Computed values

crystal; symmetry; case; functional; calculated energy band gap [eV]; expt.
beta-Ge3N4; P6_3/m; -; HSE06@PBE; 3.60; -
HfMoN2; P-6m2; -; PBE; 0.00; -
WMoSi4(110) surface; P4/mmm; 4.5 Å film; r2SCAN; 0.00; -
InAl3N4; Cm; -; HSE03; 3.26; -
tetragonal SrTiO3; I4/mcm; -; r2SCAN; 2.31; band gap 3.26 eV (perovskite, single crystal, 3 K, optical absorption)
Te2Se(100) surface; C2; 18.0 Å film; LDA+SOC; 0.28; -
GaAlSb2; R3m; -; revPBE; 0.26; -
Hf2SnSiO8; I-4m2; -; HSE06@PBE; 5.13; -
LiGeTaO5; C2/c; -; LDA; 3.74; -
MgZnSnSiN4; I-4; -; PBE; 1.63; -
TiO2(B); C2/m; (001) face, 12.5 Å film; PBEsol; 2.55; TiO2 (TiO2 (B), C2/m): band gap 3.0 eV (n-type)
Sn4S5Se3; P3m1; 2D sheet, 1 layer; HSE06@PBE; 1.68; bulk SnS1.25Se0.75 (alloy, P-3m1): optical gap 1.71 eV (300 K, piezoreflectance)
Li2O; Fm-3m; -; GW (G₀W₀@PBE); 7.24; band gap 8.0 eV (single crystal)
Cd4SeS3; P-43m; -; revPBE+D3(BJ); 1.06; -
GaAl5SbAs5; Pm; -; mBJ; 1.51; -
chalcopyrite CuGaSe2; I-42d; (110) surface, 7.9 Å film; HSE06+D3(BJ); 2.18; bulk CuGaSe2 (chalcopyrite, I-42d): band gap 1.68 eV